Task: estimate the PBE result for B1 hafnium mononitride.
Answer: V/N 11.5 Å³ per atom
As measured, HfN (Fm-3m) has a volume of 11.53 Å³/atom (diffraction).

Q: What does SevenNet-l3i5 (machine-learned potential) give for Ba2 F1 N1 (space group R-3m)?
A: The V/N is 23.9 Å³ per atom.

Q: What does r2SCAN give for Mg2Ni3N (space group R-3m)?
A: The V/N is 11.5 Å³ per atom.

Q: What does LDA give for B2 AuZn (space group Pm-3m)?
A: The V/N is 14.9 Å³ per atom.
In experiments on it, the volume is 16.23 Å³/atom (diffraction).

Q: What does EAM (force field) give for Ag2 Mo1 (space group Immm)?
A: The V/N is 17.3 Å³ per atom.

Task: estimate the LDA result for Hg1 O2 Rb2 (space group I4/mmm).
Answer: V/N 22.7 Å³ per atom
In experiments on it, the volume is 24.39 Å³/atom (diffraction).

Task: estimate the PET-MAD-S 1.6 (machine-learned potential) result for Al2 In1 N3 (space group P3m1) (+3% biaxial strain in the (0001) plane).
Answer: V/N 12.6 Å³ per atom

Task: estimate the PET-OMAD-S (machine-learned potential) result for L12 AgPt3.
Answer: V/N 15.3 Å³ per atom
Experimentally, it has a volume of 14.83 Å³/atom (diffraction).

Q: What does GFN1-xTB (tight binding) give for silver(I) iodide (space group Fm-3m)?
A: The V/N is 28.9 Å³ per atom.
Experimentally, AgI (P6mm) has a volume of 34.45 Å³/atom (diffraction).

Task: estimate the PET-OMAD-S (machine-learned potential) result for niobium phosphide (space group I41md) (at 12 GPa).
Answer: V/N 14.7 Å³ per atom

Task: estimate the PBEsol result for ZrRuPtSi2 (space group I-4m2).
Answer: V/N 15.4 Å³ per atom

Q: What does PET-OMAD-S (machine-learned potential) give for Ca1 Cd2 P2 (space group P-3m1)?
A: The V/N is 21.6 Å³ per atom.
Experiment gives it a volume of 22.28 Å³/atom (diffraction).

Task: estimate the r2SCAN result for galena (lead(II) sulfide) (at 3 GPa).
Answer: V/N 25.4 Å³ per atom
As measured, PbS (Fm-3m) at ambient pressure has a volume of 26.06 Å³/atom (250 K, diffraction).

Q: What does MACE-MPA-0 (machine-learned potential) give for boron nitride (space group F-43m) (+0.5% biaxial strain in the (001) plane)?
A: The V/N is 6.0 Å³ per atom.
Measurements on unstrained BN (F-43m) find a volume of 5.91 Å³/atom (diffraction).

Q: What does PET-MAD-S 1.6 (machine-learned potential) give for As2 Ca1 Zn2 (space group P-3m1)?
A: The V/N is 20.8 Å³ per atom.
When it is measured, the volume is 21.03 Å³/atom (diffraction).

Task: estimate the GFN1-xTB (tight binding) result for copper (-1.5% biaxial strain in the (001) plane).
Answer: V/N 13.9 Å³ per atom
In the lab, unstrained Cu (Fm-3m) shows a volume of 11.79 Å³/atom (293 K, diffraction).

Task: estimate the SevenNet-0 (machine-learned potential) result for Pd1 Ti1 (space group P4/mmm).
Answer: V/N 15.8 Å³ per atom
When Pd1 Ti1 (Pm-3m) is measured, the volume is 16.08 Å³/atom (diffraction).

Q: What does PBEsol give for ordered ZnSe0.5Te0.5 (space group P-4m2)?
A: The V/N is 25.1 Å³ per atom.

Q: What does PBEsol give for hcp Hf (space group P63/mmc) (at 1 GPa)?
A: The V/N is 21.4 Å³ per atom.
In experiments on Hf (P63/mmc) at ambient pressure, the volume is 22.38 Å³/atom (diffraction).

Task: estimate the LDA result for Ga1 Hf1 Ni2 (space group Fm-3m).
Answer: V/N 12.9 Å³ per atom
Experiment gives it a volume of 13.81 Å³/atom (diffraction).

Q: What does r2SCAN give for Ge4 Sr1 (space group I4/mmm)?
A: The V/N is 22.6 Å³ per atom.

Q: What does SevenNet-0 (machine-learned potential) give for Ag1 Al3 (space group P-3m1)?
A: The V/N is 16.7 Å³ per atom.

Task: estimate the PBEsol result for hcp elemental silver.
Answer: V/N 16.7 Å³ per atom
Experimentally, it has a volume of 17.81 Å³/atom (diffraction).

Task: estimate the PET-OMat-S (machine-learned potential) result for B2 MgY (space group Pm-3m).
Answer: V/N 27.4 Å³ per atom
When it is measured, the volume is 27.65 Å³/atom (diffraction).

Task: estimate the WC result for antifluorite potassium telluride (+2% uniaxial strain along [001]).
Answer: V/N 45.0 Å³ per atom
When unstrained K2Te (Fm-3m) is measured, the volume is 46.50 Å³/atom (diffraction).

Q: What does PET-OMAD-S (machine-learned potential) give for C2 K2 Pd1 (space group P-3m1) (+0.5% uniaxial strain along [0001])?
A: The V/N is 23.5 Å³ per atom.

Task: estimate the vdW-DF result for Ga2AlP2Sb (space group Cm).
Answer: V/N 24.9 Å³ per atom

Task: estimate the rev-vdW-DF2 result for Sc1 Se2 Tl1 (space group R-3m).
Answer: V/N 25.8 Å³ per atom

Task: estimate the PBE result for CaF2-type cobalt disilicide (at 5 GPa).
Answer: V/N 12.5 Å³ per atom
Experiment gives CoSi2 (Fm-3m) at ambient pressure a volume of 12.87 Å³/atom (diffraction).

Task: estimate the PET-OMAD-S (machine-learned potential) result for Ge1 Pt1 Zr1 (space group F-43m).
Answer: V/N 19.2 Å³ per atom
Experiment gives Ge1 Pt1 Zr1 (Pnma) a volume of 16.91 Å³/atom (295 K, diffraction).

Task: estimate the rev-vdW-DF2 result for Lu1 Mg1 (space group R-3m).
Answer: V/N 25.3 Å³ per atom
As measured, Lu1 Mg1 (Pm-3m) has a volume of 25.89 Å³/atom (diffraction).

Q: What does EAM (force field) give for palladium?
A: The V/N is 14.7 Å³ per atom.
In experiments on it, the volume is 14.75 Å³/atom (diffraction).